Calculated properties

* (110) BeZnTe2 surface [I-42d], 6.2 Å slab: TM E_vac − E_CBM 3.89 eV
* perovskite KTaO3: LDA bulk modulus B 222 GPa [experiment: bulk modulus = 235 GPa (cubic perovskite, adiabatic)]
* HfZr2Se2Te4 [P1], I-on-Te substitution (ITe) (site 1 of 4), 1/16 substitution: r2SCAN+D3(BJ) density of electronic states g(E) within roughly 0.4 eV on either side of the Fermi level 0.271 states/eV per atom
* α-HgS: HSE06+D3 calculated largest energy gap near the Fermi level 2.580 eV, calculated E_LUMO − E_HOMO 2.580 eV [experiment: band gap = 2.07 eV (red)]
* Rh4Pt5 [I4/mmm]: HSE06 calculated band-gap energy 0.00 eV
* Rb2PdN2O4Cl2 [Cmce], neutral Cu interstitial (Cu_i), cell size N_atoms = 44: RS-DDH (remark: doubtful) calculated largest energy gap near the Fermi level 2.166 eV
* BaH2TeO2F4 [Pmn21]: SevenNet-0 (machine-learned potential) bulk modulus B 37 GPa
* Zr3CP [Cmcm], (100) surface, 5.2 Å film: r²SCAN density of electronic states g(E) within roughly 0.2 eV on either side of the Fermi level 0.728 states/eV per atom
* (10-10) La3In2Ge surface [P-3m1], 14.0 Å slab: vdW-DF3-opt1 density of electronic states g(E) within roughly 0.2 eV on either side of the Fermi level 0.941 states/eV per atom
* YSnSi [Fdd2]: SG4 density of electronic states g(E) within roughly 0.4 eV on either side of the Fermi level 0.406 states/eV per atom
* Ni6SiS2 [I4mm], (100) surface, 3.5 Å film: r²SCAN average nearest-neighbor distance ⟨dNN⟩ 2.205 Å, geometric slab thickness excluding atomic radii 3.002 Å, shortest interatomic contact 2.136 Å
* HfSe3 [P21/m]: rVV10 average volume per atom 24.4 Å³ per atom
* AgAlO2 [P63/mmc]: r2SCAN+D3(BJ) calculated largest energy gap near the Fermi level 1.907 eV, calculated E_LUMO − E_HOMO 1.907 eV [experiment: AgAlO2 (β, cristobalite type): band gap = 2.95 eV]
* CaCrP2O7 [P-1], neutral Ca vacancy (VCa), cell size N_atoms = 44: MVS (remark: not the ground state) total spin moment ms of the cell 14 μB, largest atomic spin magnetic moment 3.719 μB
* Sr2Cu3O5 [Cmmm], Li substituting for Cu (site 1 of 2), 1 in 12: PBEsol density of electronic states g(E) within roughly 0.4 eV on either side of the Fermi level 0.245 states/eV per atom
* CdTe [Pbca]: r²SCAN average volume per atom 37.0 Å³ per atom [experiment: CdTe (F-43m): volume = 34.01 Å³/atom (diffraction)]